When Ta5Ge3 (space group I4/mcm) is calculated with PW91, the calculated band gap is 0.0 eV. When Ta5Ge3 (I4/mcm) is measured, the band gap is 0 eV (α, metallic, no gap).
When NbRu (space group Cmmm) is calculated with DFT (PBE), the formation energy is -0.1 eV per atom.
We ran DFT-LDA on Ni4GeSi3 (space group Pm) (+1.5% axial strain along [100] at fixed cross-section) and found that its density of states within about 0.2 eV of the Fermi level is 0.266 states/eV per atom, its energy relative to the unstrained cell is 2.466 meV/atom and its uniaxial stress, positive in tension is 4.537 GPa.
We ran DFT (PBEsol) on AlGaMgO4 (space group R3m) and found that its volume is 10 Å³ per atom.
When Zn2SnSiO6 (space group R3) (+2% biaxial strain in the (11-20) plane) is calculated with rigid-ion Morse (force field), the energy relative to the unstrained cell is 8.554 meV/atom and the mean in-plane stress, positive in tension is 6.614 GPa.
When KSbS2 (space group R-3m) is calculated with GW (G0W0 from PBEsol), the calculated band gap is 1.6 eV. In experiments on KSbS2 (C2/c), the band gap is 1.67 eV (polycrystal, 300 K, database entry flagged as not calculated).
We ran PBE+D3(BJ) on WSSe (space group P-6m2) (biaxially strained by +2.4% in the (0001) plane, cell otherwise fixed) and found that its energy relative to the unstrained cell is 16.53 meV/atom and its mean in-plane stress, positive in tension is 5.827 GPa.
We ran optB88-vdW on titanium orthosilicate (space group C2) (biaxially strained by +2% in the (010) plane, cell otherwise fixed) (remark: doubtful) and found that its mean electron effective mass is 2.09 electron masses.
When a freestanding sheet of WMoSe4 (in-plane strain: +2%, biaxial) is calculated with DFT (PBE), the mean electron effective mass is 0.40 electron masses.
When Nd2CrAl3 (space group P63/mmc) is calculated with DFT (PBE), the formation energy is -0.2 eV per atom.
We ran PBE+D3(BJ) on SnZrGe2O8 (space group Pmm2) and found that its hole mass (harmonic mean over directions) is 1.695 m_e.
When TiVO4 (space group Pmn21) is calculated with DFT-LDA, the density of states within about 0.4 eV of the Fermi level is 0.380 states/eV per atom, the spin polarisation near the Fermi level is 70.21 % and the largest spin moment on one atom is 0.740 μB.
We ran DFT (PBE) on Cu6SnGe (space group Pmm2) (uniaxial [001] strain of +2%) and found that its volume is 14 Å³ per atom.
When yttrium monotelluride (space group P63/mmc) is calculated with r2SCAN meta-GGA, the formation energy is -1.6 eV per atom.
We ran MACE-MPA-0 (machine-learned potential) on Co2RuSi (space group Fm-3m) (fixed Co2FeSi cell) and found that its elastic constant C11 is 247.6 GPa, its elastic constant C12 is 391.5 GPa and its elastic constant C44 is 49.75 GPa.
When TiTaN (space group Cmmm) (fixed TiMoN cell) is calculated with DFT (PBE), the density of states within about 0.2 eV of the Fermi level is 0.524 states/eV per atom.
We ran DFT-LDA on SnSe (space group F-43m) and found that its formation energy is 0.0 eV per atom. Experimentally, SnSe (Pnma) has a formation enthalpy of -21.7 kcal/mol (298 K, hot-zone calorimetry).
We ran non-SCC DFTB (tight binding) on α-quartz silicon(IV) oxide (under biaxial strain of -2.4% in the (0001) plane) and found that its volume is 12 Å³ per atom. In the lab, unstrained SiO2 (P3221) shows a volume of 12.57 Å³/atom (diffraction).
When a freestanding sheet of SnGeS4 is calculated with DFT (PBE), the ionization potential is 6.6 eV.
When In2GeSnO7 (space group Cm) is calculated with DFT (PBE), the mean electron effective mass is 0.23 electron masses.
When GaNbSe4 (space group P2/m) is calculated with PBE+D3(BJ), the density of states within about 0.2 eV of the Fermi level is 0.346 states/eV per atom.
We ran HSE06 hybrid DFT on HfZrO4 (space group I-4m2) and found that its calculated band gap is 5.8 eV.
When Ga3AlO6 (space group Cm) (uniaxial [010] strain of +2%) is calculated with DFT (PBEsol), the energy relative to the unstrained cell is 3.344 meV/atom and the uniaxial stress, positive in tension is 5.393 GPa.
When YNbO4 (space group Pmn21) is calculated with DFT (PBEsol), the volume is 12 Å³ per atom. In experiments on YNbO4 (C2/c), the volume is 12.22 Å³/atom (diffraction).